DFT results

1. Lu5IrPb2 in I4/mcm, no. 140: r2SCAN volume per atom 25.8 Å^3/atom
2. NaLaS2 in P-3m1, no. 164: r²SCAN+rVV10 volume per atom 25.4 Å^3/atom
3. WMn2B2 in Pmc2_1, no. 26: r2SCAN volume per atom 9.9 Å^3/atom
4. Hf2PTe2 in P-3m1, no. 164: r²SCAN+rVV10 volume per atom 25.0 Å^3/atom
5. Li3Mg2TaO6 in Fddd, no. 70: r²SCANh volume per atom 9.3 Å^3/atom
6. rock-salt RbF in Fm-3m: PBE volume per atom 23.7 Å^3/atom; vs experiment: volume = 22.43 Å³/atom (diffraction)
7. CoAs2O7 in C2: r²SCAN+U volume per atom 11.2 Å^3/atom
8. LiTaF6 in Fm-3m, no. 225: HSE06 volume per atom 15.3 Å^3/atom